Computed values

r2SCAN+rVV10 predicts that CaAl2Se2S2 (R-3m) has a density ρ of 3.09 g/cc, an energy relative to competing phases of 64 meV atom⁻¹ and a crystal binding energy relative to isolated atoms of 4.50 eV per atom. AMSET without the carriers' screening of phonons (r2SCAN's bands fitted to HSE06's, with spin-orbit coupling) predicts that chalcopyrite zinc germanium diphosphide has a μh (AMSET, 300 K) of 435 cm² V⁻¹ s⁻¹, a thermoelectric power from AMSET for 10¹⁹ holes/cm³ at 300 K of 272 uV/K, a μh (AMSET, 300 K, second-best axis) of 408 cm² V⁻¹ s⁻¹, a hole POP scattering rate at 300 K (undoped crystal) of 8.3 per ps, a relative contribution of polar optical phonons to hole scattering in the pure crystal at 300 K of 85 % and an AMSET electrical conductivity at 300 K for a hole concentration of 10¹⁹ cm⁻³ of 197 S/cm. Measurements on it find a hole mobility of 20 cm²/(V s) (295 K). HSE06 hybrid DFT gives lanarkite-type lead oxymolybdate a calculated bandgap energy of 3.61 eV. Measurements on it find a band gap of 4.25 eV (single crystal, optical absorption edge). r2SCAN+rVV10 predicts that the magnesium mercury selenide MgHgSe2 (Pmn21) (remark: without LO-TO splitting) has a maximum zone-center phonon frequency (no LO-TO splitting) of 299 cm⁻¹. r2SCAN meta-GGA predicts that the terbium gold thallium arsenide TbAu2TlAs2 (P-3m1) (remark: 4f moments left out) has a net magnetization of 0.00 μ_B/atom. r2SCAN+U+rVV10 predicts that VB2O4 (P21/c) has a net magnetization of 0.00 μ_B/atom. r2SCAN+rVV10 predicts that Cd3STe2 (Cmc21) has a density ρ of 5.56 g/cc, an energy relative to competing phases of 14 meV atom⁻¹ and a crystal binding energy relative to isolated atoms of 2.60 eV per atom. r2SCAN meta-GGA predicts that the silver aluminum selenide AgAl5Se8 (P-42m) has a V/N of 25.0 Å³ per atom. r2SCAN meta-GGA gives the strontium iridium oxide SrIr2O6 (P-31m) a density ρ of 7.46 g/cc, an energy relative to competing phases of 13 meV atom⁻¹ and a crystal binding energy relative to isolated atoms of 5.08 eV per atom. r2SCANh gives Mg2SeS (R-3m) a net magnetization of 0.00 μ_B/atom. Meep, on r2SCAN gives the lanthanum tin nitride La7Sn3N2 (Cmmm) (gap: HSE06, wavelength: 193, period: 100, width: 30, height: 150) an extinction ratio of the wire-grid polariser at a wavelength of 193 nm of 11.2 dB and a wire-grid transmittance T at λ = 193 nm of 26 %. r2SCAN meta-GGA predicts that the cobalt selenide Co3Se8 (R-3) has a calculated bandgap energy of 0.00 eV. HSE06 hybrid DFT predicts that CaTe (F-43m) has a calculated direct gap Eg^dir of 3.97 eV and a calculated E_gap with SO coupling of 3.65 eV. Measurements on CaTe (Fm-3m) find an optical gap of 4.1 eV. DFT (PBEsol) predicts that Si2TeSe (Pm) has a density ρ of 4.89 g/cc, an energy relative to competing phases of 270 meV atom⁻¹ and a D(EF) of 0.10 per eV per atom. r2SCAN meta-GGA predicts that the (01-1) surface of YWN2 (P-1) has a specific surface energy of 1.08 J m⁻². PBEsol, with HSE06's band energies gives the magnesium cadmium telluride Mg2CdTe3 (Cc) a percentage of hole resistivity due to acoustic phonon scattering (rounded to the nearest 5%) of 10 %, a hole momentum relaxation time of 20 fs, a mobility of holes along the most favourable axis, computed using full matrix elements of 45 cm² V⁻¹ s⁻¹, a thermopower magnitude at a hole density of 10¹⁸ cm⁻³ from the same model of 490 uV/K, a HSE06 valence-band density-of-states mass of 1.14 m_0 and a hole weighted mobility μw (mobility × DOS mass^(3/2)) of 53 cm² V⁻¹ s⁻¹. r2SCAN+rVV10 predicts that TaV4Sb4 (I4/m) has a density ρ of 8.26 g/cc, an energy relative to competing phases of 37 meV atom⁻¹, a crystal binding energy relative to isolated atoms of 4.59 eV per atom and a D(EF) of 0.43 per eV per atom. r2SCAN meta-GGA predicts that the aluminum hafnium nitride AlHf3N4 (Pm-3m) has a density ρ of 11.51 g/cc, an energy relative to competing phases of 298 meV atom⁻¹, a crystal binding energy relative to isolated atoms of 6.78 eV per atom and a D(EF) of 0.27 per eV per atom. r2SCAN+rVV10 predicts that inverse spinel dizinc stannate (Imma) has a density ρ of 6.48 g/cc, an energy relative to competing phases of 14 meV atom⁻¹ and a crystal binding energy relative to isolated atoms of 4.38 eV per atom. When Zn2SnO4 (spinel, Fd-3m) is measured, the density is 6.393 g/cm³ (X-ray density). r2SCAN meta-GGA gives Zr2GaN (P63/mmc) a modulus of elasticity in shear of 99 GPa and a Young's modulus E of 244 GPa. Ziman's formula (on r2SCAN's electron-phonon coupling, with PBEsol's spin-orbit correction) predicts that the Pd-Pt-Ag compound Pd2PtAg (R-3m) (spin-orbit: if heavy) has a phonon-limited TCR at 300 K (r2SCAN, including any SOC correction) of 0.351 % per K. anisotropic Eliashberg theory in r2SCAN predicts that the Ba-Pd-In compound BaPd2In3 (Cmcm) has a Tc (anisotropic Eliashberg, r2SCAN, any SOC correction included) of 0.8 K. BSE on r2SCAN predicts that RbH3P2O6 (P-1) has a phosphorus K-edge XANES linear dichroic signal of 1.20 Mb and a BSE depth of the lowest-energy P K-edge XAS peak below the CBM of 2.8 eV. r2SCAN meta-GGA predicts that the titanium indium aluminum nitride Ti4InAlN2 (Pmma) has a phonon MFP at 50% of cumulative κL at 300 K from the Boltzmann transport equation with r2SCAN of 36.7 nm and a four-phonon scattering rate of heat-carrying phonons normalized to their total rate at 300 K (Boltzmann equation, r2SCAN functional) of 3.3 %.